ordered Sn₀.₅Ge₀.₅O (#129), under biaxial strain of +3% in the (001) plane, other dimensions fixed
functional: DFT-LDA
lowest ω_opt(Γ) (< 0 if imaginary): -106.4 cm⁻¹

NiSi2 (Fm-3m), +1.5% biaxial strain in the (001) plane
functional: DFT-LDA
lowest ω_opt(Γ) (< 0 if imaginary): 305.1 cm⁻¹

KGdO2 (R-3m)
functional: r2SCAN meta-GGA
lowest ω_opt(Γ) (< 0 if imaginary): 99.74 cm⁻¹

ordered In₀.₇₅Ga₀.₂₅P (#8), constrained to the In₃GaAs₄ lattice
functional: PET-OMat-S (machine-learned potential)
lowest ω_opt(Γ) (< 0 if imaginary): 59.47 cm⁻¹

sodium copper aluminum oxide NaCuAl₂O₄ (#187)
functional: SevenNet-l3i5 (machine-learned potential)
lowest ω_opt(Γ) (< 0 if imaginary): -117.1 cm⁻¹

zircon-type ScPO4 (I41/amd), +1% biaxial strain in the (001) plane, other dimensions held
functional: DFT (PBEsol)
lowest ω_opt(Γ) (< 0 if imaginary): 129.4 cm⁻¹
orientationally averaged electronic relative permittivity εr,∞: 3.827
direction-averaged n(0): 1.956
double refraction (ne − no): 0.152

hcp Zn (#194)
functional: SevenNet-l3i5 (machine-learned potential)
lowest ω_opt(Γ) (< 0 if imaginary): 54.39 cm⁻¹

KO₃Br (#160)
functional: PET-OMAD-S (machine-learned potential)
lowest ω_opt(Γ) (< 0 if imaginary): 88.57 cm⁻¹

calcium magnesium platinum oxide CaMgPt₃O₈ (#160)
functional: SevenNet-0 (machine-learned potential)
lowest ω_opt(Γ) (< 0 if imaginary): 69.38 cm⁻¹

magnesium phosphide Mg₃P₂ (#164)
functional: PET-OMAD-S (machine-learned potential)
lowest ω_opt(Γ) (< 0 if imaginary): 155.5 cm⁻¹

silver chloride AgCl (#186)
functional: GFN1-xTB (tight binding)
lowest ω_opt(Γ) (< 0 if imaginary): 30.25 cm⁻¹

PbSb2O6-type CaSb2O6 (P-31m)
functional: DFT (PBEsol)
lowest ω_opt(Γ) (< 0 if imaginary): 136.6 cm⁻¹
orientationally averaged electronic relative permittivity εr,∞: 3.610
direction-averaged n(0): 1.900
double refraction (ne − no): -0.189

ordered ZnSe₀.₅Te₀.₅ (#156), applied [11̄00]–[0001] shear of +3%
functional: DFT (PBEsol)
lowest ω_opt(Γ) (< 0 if imaginary): 41.09 cm⁻¹

ordered RuGe₀.₅Si₀.₅ (#4), uniaxial [010] strain of -1.5%
functional: PET-OMat-S (machine-learned potential)
lowest ω_opt(Γ) (< 0 if imaginary): 122.2 cm⁻¹

chalcopyrite CdGeAs₂ (#122), under biaxial strain of +1.5% in the (001) plane, other dimensions fixed
functional: DFT-LDA
lowest ω_opt(Γ) (< 0 if imaginary): 47.50 cm⁻¹

tin oxide SnO (#31), +0.5% (010) biaxial strain
functional: PBE+D3(BJ)
lowest ω_opt(Γ) (< 0 if imaginary): 95.42 cm⁻¹
orientationally averaged electronic relative permittivity εr,∞: 7.394
direction-averaged n(0): 2.719
experiment: unstrained SnO (P4/nmm): refractive index = 2.78 (at 589 nm)

scandium tantalum oxide ScTaO₄ (#115)
functional: SevenNet-0 (machine-learned potential)
lowest ω_opt(Γ) (< 0 if imaginary): -124.6 cm⁻¹

anatase HfO₂
functional: DFT (PBE)
lowest ω_opt(Γ) (< 0 if imaginary): 114.0 cm⁻¹
orientationally averaged electronic relative permittivity εr,∞: 4.080
experiment: HfO2 (phase not stated): electronic permittivity = 4 (from refractive index squared)

zirconium sulfide ZrS₃ (#11), -2% (001) biaxial strain
functional: GFN1-xTB (tight binding)
remark: doubtful: it relaxed to a cell whose proportions differ from the given one's by over 8%
lowest ω_opt(Γ) (< 0 if imaginary): 77.40 cm⁻¹

indium gallium aluminum nitride In₂Ga₃AlN₆ (#156)
functional: r2SCAN meta-GGA
lowest ω_opt(Γ) (< 0 if imaginary): 57.49 cm⁻¹

Bi2O2S (I4/mmm), on the lattice of Bi2O2Se
functional: PET-MAD-S 1.6 (machine-learned potential)
lowest ω_opt(Γ) (< 0 if imaginary): -75.55 cm⁻¹

rutile TiO₂ (#136), uniaxial [001] strain of +3%
functional: DFT (PBEsol)
lowest ω_opt(Γ) (< 0 if imaginary): -110.0 cm⁻¹
orientationally averaged electronic relative permittivity εr,∞: 8.178
direction-averaged n(0): 2.860
experiment: unstrained TiO2 (P42/mnm): electronic permittivity = 6.34 (average over crystal directions); unstrained TiO2 (rutile, P42/mnm): refractive index = 2.8 (powder, filler pigment)

mercury oxide HgO (#154)
functional: MACE-MPA-0+D3(BJ) (machine-learned potential)
lowest ω_opt(Γ) (< 0 if imaginary): 43.15 cm⁻¹

Zn4HgSnS6 (P-3m1)
functional: PET-OMat-S (machine-learned potential)
lowest ω_opt(Γ) (< 0 if imaginary): -76.26 cm⁻¹

TaWMoNi (F-43m)
functional: MACE-MPA-0 (machine-learned potential)
lowest ω_opt(Γ) (< 0 if imaginary): 108.3 cm⁻¹

calcium silver arsenide CaAgAs (#189), +0.8% (0001) biaxial strain
functional: PET-MAD-S 1.6 (machine-learned potential)
lowest ω_opt(Γ) (< 0 if imaginary): 69.93 cm⁻¹

niobium nitride NbN (#109)
functional: PET-OMAD-S+D3(BJ) (machine-learned potential)
lowest ω_opt(Γ) (< 0 if imaginary): 194.6 cm⁻¹

Pb₂SiN₂Cl₂ (#12)
functional: DFT (PBE)
lowest ω_opt(Γ) (< 0 if imaginary): -193.0 cm⁻¹
orientationally averaged electronic relative permittivity εr,∞: 5.201
direction-averaged n(0): 2.280

titanium nitride TiN, +3.6% (001) biaxial strain
functional: DFT-LDA
lowest ω_opt(Γ) (< 0 if imaginary): 440.1 cm⁻¹

scandium indium gallium nitride Sc₃InGa₂N₆ (#156), -2.4% (0001) biaxial strain
functional: DFT (PBEsol)
lowest ω_opt(Γ) (< 0 if imaginary): 78.12 cm⁻¹
orientationally averaged electronic relative permittivity εr,∞: 9.507
direction-averaged n(0): 3.083

lanthanum scandium nitride La₃Sc₂N₅ (#12)
functional: MACE-MPA-0+D3(BJ) (machine-learned potential)
lowest ω_opt(Γ) (< 0 if imaginary): -175.0 cm⁻¹

ordered Si₀.₅Ge₀.₅ (#187), uniaxial [112̄0] strain of -2%
functional: PET-OMat-S (machine-learned potential)
lowest ω_opt(Γ) (< 0 if imaginary): 72.19 cm⁻¹